Calculated properties

SevenNet-0 (machine-learned potential) gives Zr₂MoN₃ [P3̄m1, #164] an elastic constant C44 of 74.35 GPa, a Poisson's ratio (Hill average) of 0.430, a longitudinal speed of sound in a polycrystal of 6.433 km/s, a transverse speed of sound in a polycrystal of 2.259 km/s and an elastic Debye temperature of 338.4 K. As measured, unstrained YB2 (P6/mmm) has a volume of 11.98 Å³/atom (diffraction). PBEsol predicts that AlB2-type YB₂ ((0001)-plane biaxial strain: +1.6%) has a volume of 12 Å³ per atom. PET-OMat-S (machine-learned potential) gives CrTiHfN3 [Imm2] (+2% biaxial strain in the (001) plane, other dimensions held) an energy relative to the unstrained cell of 13.49 meV/atom and a mean in-plane stress, positive in tension of 10.13 GPa. GFN1-xTB (tight binding) predicts that In₃Ga₂AlN₆ [Cm, #8] (under uniaxial strain of -0.5% in the [001] direction) has a volume of 15 Å³ per atom. r2SCAN gives Cu₂In₂S₃Se [C2, #5] (remark: doubtful: the gap is so narrow that the bands may be inverted) a hole mass (harmonic mean over directions) of 0.235 m_e. PBE+D3(BJ) predicts that CdI2-type SnSe₂ (8 GPa) has a lowest optical phonon at the zone centre (negative if imaginary) of 157.6 cm⁻¹. Measurements on Mn3ReO6 (P21/c) find an ordered moment of 4.5 μB (for Mn, the largest, on the perovskite's A sites, at 10 K, by neutron diffraction, on a powder). PBE+U gives Mn3ReO6 [P-1] a largest spin moment on one atom of 4.600 μB. HSE06@PBE gives KAuF4 [I4/mcm] a theoretical smallest direct gap of 4.540 eV.